DFT results

We ran LDA on trigonal Co-Cu compound CoCu (P-3m1, no. 164) (at a pressure of 10 GPa) and found that its net magnetic moment μ is 0.75 Bohr magnetons per atom.

When hexagonal Mn-Ni compound MnNi₇ (P-6m2, no. 187) is calculated with PBEsol, the net magnetic moment μ is 0.94 Bohr magnetons per atom.

We ran HSE06 on Cr2OTeCl2 (Pmmn) (at 1 GPa) and found that its net magnetic moment μ is 1.06 Bohr magnetons per atom.

We ran HSE06 on monoclinic calcium chromium sulfide CaCr₂S₄ (P2/m, no. 10) (spin-parallel state) and found that its net magnetic moment μ is 0.86 Bohr magnetons per atom.

We ran optB88-vdW on monoclinic Co-Pt-Al compound Co₃PtAl₂ (Cm, no. 8) and found that its net magnetic moment μ is 0.31 Bohr magnetons per atom.

We ran B3LYP on monoclinic RhSeSO₈ (Cm, no. 8) (at a pressure of 2 GPa) and found that its net magnetic moment μ is 0.09 Bohr magnetons per atom.

When rhombohedral copper molybdenum bromide Cu₂MoBr₆ (R-3, no. 148) is calculated with rev-vdW-DF2, the net magnetic moment μ is 0.22 Bohr magnetons per atom.

When rhombohedral PbFeC₂O₆ (R-3m, no. 166) is calculated with r2SCAN, the net magnetic moment μ is 0.40 Bohr magnetons per atom.

We ran HSE06 on tetragonal Hf-Co-In compound Hf₂CoIn (P4/mmm, no. 123) (magnetic moments reversed on every other (001) plane) and found that its net magnetic moment μ is 0.00 Bohr magnetons per atom.

When tetragonal Pu-Ga compound PuGa (I4/mmm, no. 139) is calculated with r2SCAN+SOC, the net magnetic moment μ is 2.64 Bohr magnetons per atom.

When CuGe2O5 (P-1) (on the lattice of CdGe2O5) is calculated with PBEsol, the net magnetic moment μ is 0.12 Bohr magnetons per atom.

When tetragonal iron antimonate (I4₁md, no. 109) ((001) in-plane biaxial strain of -2.4%) is calculated with HSE06, the net magnetic moment μ is 0.00 Bohr magnetons per atom.

When GdLiS2 (R-3m) is calculated with r2SCAN, the net magnetic moment μ is 1.75 Bohr magnetons per atom.

We ran r2SCAN+SOC on trigonal RbCrS₂O₈ (P-3, no. 147) and found that its net magnetic moment μ is 0.25 Bohr magnetons per atom. As measured, it has a saturation moment per atom of 0.25 μB (powder, 1.8 K, magnetisation against field).

When tetragonal yttrium chromium carbide YCr₄C₄ (I4/m, no. 87) is calculated with PBEsol+SOC (remark: doubtful), the net magnetic moment μ is 0.04 Bohr magnetons per atom.

We ran r2SCAN on MoBr3 (Pm-3m) (remark: not the ground state; doubtful: the run may have ended in a false, metastable or unconverged electronic or spin state) and found that its net magnetic moment μ is 0.00 Bohr magnetons per atom.

We ran PBEsol+SOC on MnIr2Sn4 (R-3m) (remark: not the ground state) and found that its net magnetic moment μ is 0.48 Bohr magnetons per atom.

When trigonal zirconium vanadium sulfide ZrVS₄ (P-3m1, no. 164) is calculated with HSE06+D3(BJ), the net magnetic moment μ is 0.17 Bohr magnetons per atom.

We ran HSE06 on tetragonal Ni-Co-Sn compound Ni₅Co₂Sn (I4/mmm, no. 139) and found that its net magnetic moment μ is 0.89 Bohr magnetons per atom.

When tetragonal thallium manganese tin telluride Tl₂MnSnTe₄ (I-42m, no. 121) is calculated with Hartree-Fock, the net magnetic moment μ is 0.00 Bohr magnetons per atom.

When orthorhombic yttrium nickel silicide Y₃Ni₄Si₄ (Immm, no. 71) is calculated with PBE, the net magnetic moment μ is 0.00 Bohr magnetons per atom.

When cubic SrVO₃ is calculated with r2SCAN, the net magnetic moment μ is 0.20 Bohr magnetons per atom.

When CoNi2Ga (P4/mmm) is calculated with r2SCAN, the net magnetic moment μ is 0.55 Bohr magnetons per atom.

When tetragonal LaCuSb₂O₇Cl (P4/mmm, no. 123) is calculated with HSE06, the net magnetic moment μ is 0.09 Bohr magnetons per atom.

We ran OFR2 on tetragonal Co-Pt-In compound CoPt₆In (P4/mmm, no. 123) ((001) in-plane biaxial strain of +1%) (remark: not the ground state) and found that its net magnetic moment μ is 0.38 Bohr magnetons per atom.

We ran r2SCAN on cubic manganese technetium fluoride MnTcF₆ (Fm-3m, no. 225) (FM state) and found that its net magnetic moment μ is 0.25 Bohr magnetons per atom.

We ran PBEsol on rhombohedral scandium titanium vanadium oxide ScTi₂VO₆ (R3, no. 146) (62% unlike-species pairs, R3 ordering) and found that its net magnetic moment μ is 0.19 Bohr magnetons per atom.

We ran TASK on orthorhombic hafnium niobium chromium nitride HfNb₂Cr₂N₅ (Imm2, no. 44) and found that its net magnetic moment μ is 0.51 Bohr magnetons per atom.

When tetragonal Mn-Rh-In compound MnRh₂In (P4/mmm, no. 123) is calculated with LAK, the net magnetic moment μ is 1.17 Bohr magnetons per atom.

We ran LDA on Ta2Mn3Al (P4/mmm) (-3.6% biaxial strain in the (110) plane) and found that its net magnetic moment μ is 0.24 Bohr magnetons per atom.

When RuPd3Ge2Si2 (P4mm) (-0.75% biaxial strain in the (001) plane) is calculated with MS0, the net magnetic moment μ is 0.07 Bohr magnetons per atom.

When cubic BaSrCrSnO₆ (F-43m, no. 216) (+3% biaxial (001) strain at constant perpendicular cell length) is calculated with PBEsol, the net magnetic moment μ is 0.20 Bohr magnetons per atom.